First-principles data

GaS (space group R-3m) by HSE06@PBE => calculated band gap 2.39 eV; vs lab value: GaS (3-layer polytype, R-3m): band gap = 2.55 eV (film, room-temperature photoluminescence)